DFT results

According to PBEsol, gallium monoarsenide ((110) in-plane biaxial strain of -1%) has a ΔE vs. the undeformed cell of 2.361 meV/atom and a direction-averaged in-plane stress σip (positive for tension) of -1.554 GPa. At the r2SCAN level, trigonal zinc monosulfide in P3m1 ((0001) in-plane biaxial strain of -3.6%) (remark: doubtful) shows a ΔE vs. the undeformed cell of 27.37 meV/atom. At the PBE level, a 2D slab of hafnium trisulphide shows a calculated electronic band gap of 1.05 eV. According to CHGNet 0.3.0 (machine-learned potential), monoclinic tantalum vanadium oxide Ta₃VO₈ in P2/m ((001) in-plane biaxial strain of -2%) has a mean atomic volume of 12.1 Å³ per atom. At the PBEsol level, tetragonal InHF₂ in P4/mmm (under biaxial strain of -2.4% in the (001) plane, other dimensions fixed) shows an average electron effective mass of 0.30 m_e. At the PBEsol level, cubic sodium manganese hydride NaMnH₃ in Pm3̄m ((111) in-plane biaxial strain of +1.5%) (remark: not the ground state) shows a mean atomic volume of 10.3 Å³ per atom. According to MACE-MPA-0 (machine-learned potential), monoclinic hafnium titanium oxide HfTi₃O₈ in Cm ((001) in-plane biaxial strain of +1.2%) (remark: doubtful) has a ΔE vs. the undeformed cell of 2.646 meV/atom and a direction-averaged in-plane stress σip (positive for tension) of 2.670 GPa. In the lab, unstrained SrF2 (Fm-3m) shows a volume of 15.54 Å³/atom (diffraction). At the r2SCAN level, strontiofluorite (strontium difluoride) ((110) in-plane biaxial strain of +0.5%) shows a mean atomic volume of 16.3 Å³ per atom. At the r2SCAN+rVV10 level, Bi4S3Te3 in C2/m shows a first-shell ⟨d⟩ at the Bi site of 2.930 Å. According to B3LYP, trigonal Hf₂S₃Se in P3m1 has a calculated electronic band gap of 1.74 eV. According to PET-OMat-S (machine-learned potential), trigonal Au-Pd-Sn compound Au₅Pd₃Sn₈ in P3̄m1 has a frequency of the lowest Γ-point optical mode (negative values denote imaginary frequencies) of 22.68 1/cm. As measured, FeNi3 (Pm-3m) has a volume of 11.14 Å³/atom (diffraction). At the PET-OMat-S (machine-learned potential) level, awaruite (FeNi₃) shows a mean atomic volume of 11.0 Å³ per atom. At the PBE level, monoclinic niobium tungsten tin silicide NbW₂SnSi₅ in Cm shows a density of electronic states g(E) within roughly 0.2 eV on either side of the Fermi level of 0.291 states/eV per atom. According to PBEsol, Zn2LaSbO6 in R-3 has an average electron effective mass of 0.38 m_e. According to PBEsol, orthorhombic silver manganese oxide AgMnO₂ in Cmcm ((001) in-plane biaxial strain of +1%) has a mean atomic volume of 12.4 Å³ per atom. At the RPBE level, tetragonal strontium hafnium manganese oxide Sr₂HfMnO₆ in P4/mmm (under biaxial strain of +2.4% in the (001) plane, other dimensions fixed) (remark: not the ground state) shows a calculated electronic band gap of 0.00 eV. At the PBE+U level, RbMn7O12 in Im-3 shows a formation energy per atom of -1.90 eV per atom. At the RPBE level, monoclinic PdCoGeSi in Pm (remark: doubtful: it includes the strain energy of another functional's geometry) shows a formation energy per atom of -0.36 eV per atom. According to r2SCAN, tetragonal Zn₄GeSi₃Sb₈ in P4̄ has a calculated Eg (direct) of 0.556 eV. According to LDA, CdSc2Te4 in I-4 has a harmonic mean of the directional hole effective masses of 1.583 m_e. At the PBE level, orthorhombic iron cobalt boride Fe₃Co₅B₄ in Amm2 shows a longest center-to-vertex distance in the Fe coordination polyhedron of 2.698 Å. At the HSEsol level, rhombohedral yttrium scandium gallium nitride YSc₂Ga₂N₅ in R3m shows a calculated electronic band gap of 1.86 eV. In the lab, Ag3AsSe3 (R3c) at ambient pressure shows a volume of 23.06 Å³/atom (diffraction). According to PBEsol, Ag3AsSe3 in R3c (at 4.5 GPa) has a mean atomic volume of 20.0 Å³ per atom. At the SevenNet-l3i5 (machine-learned potential) level, trigonal indium gallium aluminum nitride InGaAl₂N₄ in P3m1 shows a mean atomic volume of 12.2 Å³ per atom. At the PBEsol level, cubic Co-Ti compound CoTi in Pm3̄m shows a density of electronic states g(E) within roughly 0.2 eV on either side of the Fermi level of 1.172 states/eV per atom, a Fermi velocity averaged over the Fermi surface of 3.252 10⁵ m/s, an electron spin polarization in an energy window around EF of 5.23 % and a largest local magnetic moment (spin contribution) of 0.589 μB. According to r2SCAN+rVV10, orthorhombic W₃MoS₆Se₂ in Imm2 (remark: doubtful: it includes the strain energy of another functional's geometry) has a formation energy per atom of -0.89 eV per atom. At the r2SCAN level, tetragonal Nb₂CN in P4/nmm (under uniaxial strain of -2.4% in the [001] direction) shows a mean atomic volume of 10.8 Å³ per atom. At the PBEsol level, a 2D slab of diantimony trisulfide shows a frequency of the lowest Γ-point optical mode (negative values denote imaginary frequencies) of 55.45 1/cm. At the r2SCAN level, orthorhombic rubidium potassium sulfide RbKS₃ in Cmc2₁ shows a formation energy per atom of -0.98 eV per atom. At the PBEsol level, orthorhombic barium strontium zirconium oxide BaSrZr₂O₆ in Amm2 shows a lattice parameter along the a axis of 8.318 Å, a b-axis length of 5.884 Å, a unit-cell edge length c of 5.898 Å, a mass density of 5.792 g cm⁻³, an average nearest-neighbor distance ⟨dNN⟩ of 2.212 Å and a shortest Zr–neighbor distance in the first coordination shell of 2.056 Å. At the PBE level, monoclinic Ni₄GeSi₃ in Pm ((001) in-plane biaxial strain of -1.5%) shows a mean atomic volume of 12.4 Å³ per atom. As measured, AlCu (C2/m) has a volume of 14.03 Å³/atom (diffraction). According to PBE, tetragonal Al-Cu compound AlCu in P4/nmm has a mean atomic volume of 13.9 Å³ per atom.